DFT results

According to r²SCAN, TiWN2 (P4/mmm) has a formation energy per atom of -0.87 eV per atom.
According to r2SCAN+rVV10, Cs2Sb (Pnma, no. 62) has a formation energy per atom of -0.62 eV per atom.
At the r²SCAN level, alpha-NiS shows a cell volume per atom of 14.0 Å^3/atom. In the lab, NiS (P63/mmc) shows a volume of 13.60 Å³/atom (diffraction).
According to r²SCAN, Ba6Bi7O21 (R-3, no. 148) has a spectral width of the transparent region above the lowest plasmon frequency of 0.53 eV, a width of the photon-energy interval showing hyperbolic behaviour of 0.00 eV, a chroma √(a*² + b*²) of 19, a CIE 1976 lightness (L*) of 33, a CIELAB red–green component of -10 and a CIELAB b* of -16.
According to r²SCAN, LiNbWO6 (R3, no. 146) has a G-modulus of 47 GPa and a Young's modulus E of 121 GPa.
According to r²SCAN, L12 TiAl3 (Pm-3m, no. 221) has a transport spin polarization (negative if minority spins dominate) of 0.00 %, a minimum directional plasma frequency of 6.05 eV, a highest Drude plasma frequency along any direction of 6.05 eV, a ρλ figure of merit of 9.4 10⁻¹⁶ Ω m², a best-axis resistivity scaling figure of merit ρ_0 × λ of 9.4 10⁻¹⁶ Ω m² and a (ρλ)_max (worst axis) of 9.4 10⁻¹⁶ Ω m².
At the r2SCAN+rVV10 level, the (100) surface of BiRhSe (P213) shows an ionization potential (IP) of 4.74 eV.
According to r2SCAN+U, Lu3Ga3Mo2O12 (Ia-3d) has a volumetric mass density of 7.77 g/cc and an energy above the lowest-energy combination of other phases of -6 meV/atom.
According to r2SCAN+DMFT at 600 K with no U on the anions, paramagnetic, at long wavelengths, TiTaO4 (Pc, no. 7) (double counting: following, bands: r2scan, kelvin: 600, wavelength: 633) has a n(ω→0) from DMFT of 2.43.
According to r²SCAN, KMgB4 (P6/mmm, no. 191) has a r2SCAN resistivity of a square wire of width 8 nm at 300 K of 20.7 uOhm cm.
According to r²SCAN, MgIr2O6 (P321, no. 150) has a volumetric mass density of 9.14 g/cc, an energy above the lowest-energy combination of other phases of 90 meV/atom, a cohesive energy (E_coh) of 4.93 eV per atom and a density of states at the Fermi energy of 0.47 per eV per atom.
At the LDA level, Sr15LaBi12Br4 (Im-3m) shows a cell volume per atom of 35.2 Å^3/atom.